Simulation summary

compound, space group, functional, remark, result, measured
hexagonal YCuSi, P63/mmc, PBEsol, -, ρ(300 K) 38 μΩ·cm, -
CuGa2Si2As5, C2, r2SCAN, -, electron effective mass m* 0.19 m_e, -
orthorhombic SrAg2Tl, Pmma, anisotropic Eliashberg theory in PBEsol, -, anisotropic Eliashberg T_c 0.0 K, -
rhombohedral YScS2, R-3m, r2SCAN with the coupling to phonons, -, r2SCAN Sommerfeld coefficient 8.16 mJ/(mol K²), -
orthorhombic BaIn2Te, Cmcm, r2SCAN+rVV10, -, volume 36 Å³/atom, -
hexagonal Ra2SrBr6, P-6, r2SCAN+rVV10, -, ΔE_f -2.5 eV atom⁻¹, -
hexagonal LuAlO3 (LuAP), P63/mmc, r2SCAN, -, net magnetization 0.0 μB per atom, -
Ba2SbCl, R-3m, "r2SCAN+rVV10 with independent particles and HSE06's gap, at long wavelengths", -, long-wavelength birefringence in the independent-particle approximation 0.017; long-wavelength refractive index (IPA) 2.54, -
orthorhombic LiB6C, Amm2, r2SCAN, -, crystallographic density D_x 2.34 g cm⁻³; energy relative to competing phases -35 meV/atom; atomisation energy per atom 6.07 eV atom⁻¹, -
hexagonal Ir4ZnB, P-6m2, "the learned potential PET-MAD, at its own relaxed structure and not DFT's", -, "mean atomic volume of the MLFF-optimized structure 12.96 Å³/atom; E_f (MLIP energies, MLIP-relaxed geometries) -0.097 eV atom⁻¹; MLIP energy above competing phases (MLIP-relaxed structures) 125 meV/atom", -
hexagonal Ba2AgPI2, P63/mmc, r2SCAN+rVV10 with independent particles and HSE06's gap, -, electronic contribution to the relative permittivity at the independent-particle level 5.93; spread in the absorption edge across light polarizations 0.99 eV; theoretical maximum solar cell efficiency for a film 500 nm thick 27.3 %; abs. coeff. (589 nm) 6.41 per μm, -
K3SbS4, Cmc21, r2SCAN+rVV10, -, net magnetization 0.0 μB per atom, -
rhombohedral Ba2CdWO6, R-3, HSE06, -, ΔE_f -2.4 eV atom⁻¹, -
monoclinic Cs3BSb2, P21/c, r2SCAN+rVV10, -, calculated band gap 1.7 eV, -
orthorhombic SbF3 (antimony trifluoride), Aea2, an optimally tuned hybrid (PBE-based), -, tuned short-range Fock exchange fraction α 42.3 %; spread Ω of the Wannier function used in the optimal tuning 2.33 Å², -
hexagonal Hf2NbHS6, P63/mmc, r2SCAN+D4, or more, heaviest principal electron mass 50 m_e; highest hole effective mass in any crystal direction 50 m_e, -
rhombohedral LiGeBO4, R-3, r2SCAN+rVV10, -, net magnetization 0.0 μB per atom, -
In2Se3, P21/m, r2SCAN, -, volume 29 Å³/atom, In2Se3 (R-3m): volume 27.85 Å³/atom (diffraction)
cubic Sr2TiGeO6, Fm-3m, "r2SCAN with independent particles and G0W0's gap, at long wavelengths", -, long-wavelength birefringence in the independent-particle approximation 0.000; long-wavelength refractive index (IPA) 2.04, -
tetragonal KMgBi, P4/nmm, r2SCAN+rVV10, -, "conduction-band density of states effective mass 0.10 m_e; m*_e along the lightest axis 0.10 m_e; heaviest principal electron mass 0.12 m_e; energy of the next band above the CBM at the same k-point, relative to the CBM 0.63 eV; density of states effective mass of holes m_dh 3.76 m_e; minimum eigenvalue of the hole effective-mass tensor 0.35 m_e", -
tetragonal HfAu, P4/nmm, r2SCAN, -, ΔE_f -0.6 eV atom⁻¹, -
MnVTe2, P-3m1, r2SCAN+rVV10, -, crystallographic density D_x 6.43 g cm⁻³; energy relative to competing phases 6 meV/atom; atomisation energy per atom 3.94 eV atom⁻¹, -
SrPtSi, I41md, r2SCAN, -, net magnetization 0.0 μB per atom, -
H2B2P2O7, C2, r2SCAN, -, crystallographic density D_x 2.26 g cm⁻³; energy relative to competing phases 39 meV/atom; atomisation energy per atom 5.35 eV atom⁻¹, -